[r²SCAN] LaZr2Si (space group P42/n): shear modulus μ = 34 GPa, elastic modulus (E) = 89 GPa
[r²SCAN] Mo3Ga2B4 (space group Immm): shear modulus μ = 146 GPa, elastic modulus (E) = 366 GPa
[r²SCAN] yttrium oxytelluride (Y2O2Te) (space group P-3m1): shear modulus μ = 62 GPa, elastic modulus (E) = 154 GPa
[r²SCAN] Sc15Mg6B18F2 (space group P31m): shear modulus μ = 73 GPa, elastic modulus (E) = 176 GPa
[r²SCAN] KNaLiTlF6 (space group P2_1): shear modulus μ = 16 GPa, elastic modulus (E) = 42 GPa
[r²SCAN] rutile SnO2 (space group P42/mnm): shear modulus μ = 98 GPa, elastic modulus (E) = 255 GPa [measured: shear modulus = 98 GPa (polycrystal, 293 K), Young's modulus = 262 GPa (single crystal, Voigt-Reuss-Hill average of ultrasonic elastic constants)]
[r²SCAN] Ti2OsO6 (space group P42/mnm): shear modulus μ = 102 GPa, elastic modulus (E) = 269 GPa
[r²SCAN] Zr3Sn2C2 (space group R-3m): shear modulus μ = 84 GPa
[r²SCAN] Zr4Ni4Sn3Sb (space group P-43m): shear modulus μ = 79 GPa, elastic modulus (E) = 199 GPa
[r²SCAN+rVV10] AgTaF8 (space group P-1): shear modulus μ = 7 GPa, elastic modulus (E) = 17 GPa
[r²SCAN] MnTiN2 (space group I4_1/amd): shear modulus μ = 141 GPa, elastic modulus (E) = 347 GPa
[r²SCAN+rVV10] Cs5La2Th10Ga30 (space group P6/mmm): shear modulus μ = 20 GPa, elastic modulus (E) = 46 GPa